Simulation summary

## tetragonal Mn2As (space group P4/nmm)
DFT (PBE) results
maximum local magnetic moment: 3.11 μ_B
magnetic polarization J: 0.00 T
absolute value of the spin polarization at EF: 0.0 %
energy gain of the FM state over the most stable alternative spin configuration: -77 meV per magnetic atom
experiment: ordered moment = 3.5 μB (tetragonal, for Mn, 290 K, Mn II site)

## MnFeAl₂ (space group I4/mmm)
r2SCAN meta-GGA results
maximum local magnetic moment: 3.24 μ_B
magnetic polarization J: 0.00 T
absolute value of the spin polarization at EF: 0.0 %
energy gain of the FM state over the most stable alternative spin configuration: -29.4 meV per magnetic atom
experiment: MnFeAl2 (alloy, Pm-3m): saturation moment per atom = 0.44 μB (2 K, SQUID)